Calculated properties

| Crystal | Space group | Case | Theory | Remark | Result | measured |
|---|---|---|---|---|---|---|
| tetragonal W3Si4 | I4/mmm, tetragonal | - | TM | - | formation energy from the elements -0.47 eV/atom | - |
| CsKS2 | Imm2 | on the lattice of CsRbS2 | M05-2X | - | calculated E_g^dir 5.065 eV | - |
| tetragonal SrAgCuGe2 | I-4m2, tetragonal | - | optB88-vdW | - | N(E) within ~0.2 eV of E_F 0.326 states/eV per atom | - |
| NaLiTeO4 | I-4 | - | B3LYP | - | mean atomic volume 16.8 Å³/atom | - |
| LaYO2F2 | P4mm | - | WC | doubtful: it includes the strain energy of another functional's geometry | mixing enthalpy with respect to P4/nmm YOF and P4/nmm LaOF 25.75 meV/atom | - |
| Ba3Ti2SnO9 | P-3m1 | - | LDA+U | doubtful | hole eff. mass (directional harmonic avg.) 1.094 m_0 | - |
| GaGeTe | C2/m | +0.75% uniaxial strain along [100] | DFT (LDA) | - | calculated band gap E_g 0.00 eV | - |
| PtGaGe | F-43m | - | DFT (PBEsol) | - | mean atomic volume 17.6 Å³/atom | - |
| BaAgIn2Ge | Imm2 | on the lattice of BaMgIn2Ge | HSE12s | - | N(E) within ~0.2 eV of E_F 0.266 states/eV per atom | - |
| rhombohedral Ir4Sb4TeSe3 | R3, rhombohedral | - | SOGGA | - | formation energy from the elements -0.46 eV/atom | - |
| WZ GaAs | - | -3% biaxial strain in the (11-20) plane | Tersoff (force field) | without LO-TO splitting | ω_max(Γ) 366 1/cm | GaAs (P63mc): highest zone-centre phonon = 267 cm⁻¹ (nanostructure, Raman scattering at room temperature) |
| orthorhombic InAl3As4 | Pmm2, orthorhombic | on the lattice of InAl3P4 | DFT (r2SCAN) | - | mean nearest-neighbour distance 2.392 angstrom; average As-site bond length (4 nearest neighbors) 2.418 angstrom | - |
| Rb2KTeH | P4/mmm | +3% uniaxial strain along [100] | SG4 | - | strain energy 2.644 meV/atom; uniaxial tensile stress (negative in compression) 0.864 GPa | - |
| orthorhombic YScGe2 | Amm2, orthorhombic | - | AM05 | - | formation energy from the elements -0.90 eV/atom | - |
| tetragonal Zr2Ti2BiSb | I4mm, tetragonal | - | PET-OMAD-S (machine-learned potential) | without LO-TO splitting | ω_max(Γ) 280 1/cm | - |
| tetragonal Fe2CuAl3 | P4/mmm, tetragonal | - | DFT (PBEsol) | - | N(E) within ~0.4 eV of E_F 0.858 states/eV per atom; spin polarisation in the vicinity of the Fermi level -3.98 %; maximum atom-resolved spin moment 0.049 μ_B | - |